Computed values

Calculations on tetragonal tungsten trioxide [No. 129] (ε_biax = +1.6% in the (001) plane) with WC yield an average volume per atom of 14.2 Å³ per atom. As measured, unstrained WO3 (P4/nmm) has a volume of 13.83 Å³/atom (diffraction).